K2Te (Fm-3m)
functional: GGA-PBEsol
unit cell dimension a: 8.092 Å
lab value: a = 8.15 Å (fluorite, X-ray diffraction)

B2 AlNi
functional: vdW-DF-cx
polycrystalline shear modulus G: 77.6 GPa
Young's modulus (isotropic average): 202 GPa
aggregate Poisson's ratio: 0.302
elastic stiffness c11: 222 GPa
elastic stiffness c12: 144 GPa
elastic stiffness c13: 144 GPa
lab value: shear modulus = 71.5 GPa (B2, 298 K), Young's modulus = 190 GPa, Poisson's ratio = 0.318 (ultrasonic pulse-echo), C11 = 212 GPa, C12 = 143 GPa (B2, single crystal, 298 K)